DFT results

zeta′-Ag₂Ga by LDA → electronic density of states near the Fermi level (within about 0.2 eV) 0.266 states/eV per atom
WVSe4 (P-6m2), -1.5% uniaxial strain along [1-100] by vdW-DF-cx → electronic density of states near the Fermi level (within about 0.2 eV) 0.252 states/eV per atom, spin polarization near E_F -29.21 %, maximum spin magnetic moment on a single atom 0.943 Bohr magnetons
Th₂Ga (I4/mcm) by r²SCAN → electronic density of states near the Fermi level (within about 0.2 eV) 0.888 states/eV per atom
ScTaS2 (P-3m1) by optB86b-vdW → electronic density of states near the Fermi level (within about 0.2 eV) 0.311 states/eV per atom, average electron speed at the Fermi level 3.181 10⁵ m/s
MgCdTe₂ (P4/mmm), ε_[001] = -0.5%, uniaxial by LDA → electronic density of states near the Fermi level (within about 0.2 eV) 0.277 states/eV per atom, average electron speed at the Fermi level 4.702 10⁵ m/s, energy relative to the unstrained structure 0.156 meV per atom, tension-positive uniaxial stress -0.434 GPa
Pb2NbSnO6 (P4/mmm) by PBE → electronic density of states near the Fermi level (within about 0.2 eV) 0.330 states/eV per atom
WVN₂ (P3̄m1) by PBEsol → electronic density of states near the Fermi level (within about 0.2 eV) 0.498 states/eV per atom, average electron speed at the Fermi level 4.905 10⁵ m/s
GdAuIn (P-62m) by PBEsol (remark: doubtful) → electronic density of states near the Fermi level (within about 0.2 eV) 0.504 states/eV per atom, spin polarization near E_F -24.51 %
Hf₃Nb₃C₄ (P3m1) by PBEsol → electronic density of states near the Fermi level (within about 0.2 eV) 0.587 states/eV per atom
rock-salt HfN (Fm-3m) by PBE → electronic density of states near the Fermi level (within about 0.2 eV) 0.307 states/eV per atom, average electron speed at the Fermi level 10.84 10⁵ m/s
SnReS₂Se₂ (P3m1), under biaxial strain of +0.5% in the (0001) plane by PBE+D3(BJ) → electronic density of states near the Fermi level (within about 0.2 eV) 0.440 states/eV per atom, energy relative to the unstrained structure 0.449 meV per atom, mean in-plane stress (negative in compression) 0.948 GPa
TaNbGe₂ (R3̄m) by LDA → electronic density of states near the Fermi level (within about 0.2 eV) 0.642 states/eV per atom, average electron speed at the Fermi level 4.694 10⁵ m/s
TiMoS₄ (P6̄m2), under biaxial strain of -4.5% in the (0001) plane by PBE+D3(BJ) → electronic density of states near the Fermi level (within about 0.2 eV) 0.183 states/eV per atom, energy relative to the unstrained structure 61.11 meV per atom, mean in-plane stress (negative in compression) -12.72 GPa
rock-salt VN (Fm-3m) by PBE → electronic density of states near the Fermi level (within about 0.2 eV) 0.850 states/eV per atom, arithmetic mean of the Voigt and Reuss shear moduli 161.4 GPa, VRH-averaged elastic modulus E 413.8 GPa, second-order elastic constant C12 164.2 GPa, second-order elastic constant C44 128.0 GPa, ν (Hill average) 0.282; vs lab value: shear modulus = 159 GPa (isotropic average), Young's modulus = 380 GPa (cubic, 298 K); VN (Fm-3m): C44 = 133 GPa (film, line-focus acoustic microscopy), Poisson's ratio = 0.256 (film, VRH average of measured elastic constants); VN (cubic, Fm-3m): C12 = 142 GPa (epitaxial single-crystal film on MgO(001), 2.6 um thick, SAW velocity directional variation)
AsSbNP (P3m1), on the lattice of InSbNP by PBE+D3(BJ) → electronic density of states near the Fermi level (within about 0.2 eV) 0.342 states/eV per atom, average electron speed at the Fermi level 4.462 10⁵ m/s
SnHgSeTe (R3m) by PBEsol → electronic density of states near the Fermi level (within about 0.2 eV) 0.400 states/eV per atom, average electron speed at the Fermi level 8.165 10⁵ m/s
InBPAs (Pmm2) by PBE (remark: doubtful) → electronic density of states near the Fermi level (within about 0.2 eV) 0.083 states/eV per atom
IrNi₃Ge₂Si₂ (Pm) by r²SCAN → electronic density of states near the Fermi level (within about 0.2 eV) 0.268 states/eV per atom
CoZnOTe (P3m1) by SCAN → electronic density of states near the Fermi level (within about 0.2 eV) 0.389 states/eV per atom, average electron speed at the Fermi level 4.332 10⁵ m/s, spin polarization near E_F -63.33 %, maximum spin magnetic moment on a single atom 2.356 Bohr magnetons
FeB-type TiSi (Pnma), under biaxial strain of -1.5% in the (010) plane by PBEsol → electronic density of states near the Fermi level (within about 0.2 eV) 0.271 states/eV per atom, energy relative to the unstrained structure 6.543 meV per atom, mean in-plane stress (negative in compression) -4.779 GPa
Sn₂FeNbO₆ (P4/mmm) by r²SCAN → electronic density of states near the Fermi level (within about 0.2 eV) 0.124 states/eV per atom, spin polarization near E_F -18.94 %, maximum spin magnetic moment on a single atom 3.996 Bohr magnetons
VOBr, freestanding sheet by revPBE → electronic density of states near the Fermi level (within about 0.2 eV) 0.834 states/eV per atom, spin polarization near E_F 100 %, average in-plane Young's modulus of the sheet 76.65 N/m, maximum spin magnetic moment on a single atom 1.960 Bohr magnetons
Pb₃ZnTe₄ (R3̄m), 6 GPa by PBE+D3 (remark: doubtful) → electronic density of states near the Fermi level (within about 0.2 eV) 0.092 states/eV per atom
Ag₆AlBi (Pmm2), ε_[010] = +0.75%, uniaxial by revPBE → electronic density of states near the Fermi level (within about 0.2 eV) 0.284 states/eV per atom